Cr3MnSe4 (P2/m, #10) (+2.4% [100] uniaxial strain) was studied in DFT (PBEsol), where its longest Se–neighbour distance in the first coordination sphere equals 2.580 Å and its ⟨ε⊥⟩ equals -0.908 %.

Within DFT (PBEsol), sodium tetrafluoroaurate (I4/mcm, #140) (under biaxial strain of -1% in the (110) plane) is found to have an average volume per atom of 13.6 A^3/atom. When unstrained NaAuF4 (I4/mcm) is measured, the volume is 13.90 Å³/atom (diffraction).

TaNbAsP (Pmm2) was studied in r2SCAN meta-GGA (remark: doubtful), where its N(E) within ~0.2 eV of EF equals 0.131 states/eV per atom.

TaNbSi2 (R-3m, #166) was studied in DFT (PBEsol), where its a-axis lattice constant equals 3.608 Å, its lattice constant c equals 17.65 Å, its mass density equals 8.262 g cm⁻³ and its mean nearest-neighbor separation equals 2.549 Å.

Within DFT-LDA, Ni4B3 (C2/c) is found to have an a-axis lattice constant of 6.261 Å, a cell length b of 4.788 Å, a lattice constant c of 7.710 Å, a mass density of 7.846 g cm⁻³, a mean nearest-neighbor separation of 1.954 Å and a β (conventional cell) of 101.9 °. When it is measured, a = 6.428, b = 4.88, c = 7.819 Å (crystal structure refinement, on the paper's own axes) and the density is 7.43 g/cm³ (monoclinic, theoretical density).

Within PET-MAD-S 1.6 (machine-learned potential), AgNaCl2 (R-3m) is found to have a compression modulus of 36 GPa.

A sheet of TaVNb2S8 (-2.4% biaxial strain in its plane) was studied in WC (remark: doubtful), where its electron spin polarization in an energy window around EF equals 20.18 %.

MgHgS2 (R3m, #160) was studied in DFT (PBE) (remark: doubtful: it includes the strain energy of another functional's geometry), where its E_f equals -0.75 eV per atom.